Simulation summary

delafossite PdCoO2 (R-3m), +1.5% uniaxial strain along [0001] by DFT (PBEsol) => frequency of the lowest Γ-point optical mode (negative values denote imaginary frequencies) 158.4 cm-1, e-ph resistivity at 300 K (I ∥ ab) 3.078 μΩ-cm, e-ph resistivity at 300 K (I ∥ c) 263.4 μΩ-cm, electron-phonon coupling constant λ 0.052, average distance an electron travels between collisions at 300 K 46.76 nm [measured: unstrained PdCoO2 (delafossite, R-3m): resistivity 2100 μΩ cm (along c, 298 K); unstrained PdCoO2 (R-3m): resistivity 3.65 μΩ cm (in the basal plane, 300 K, four top contacts)]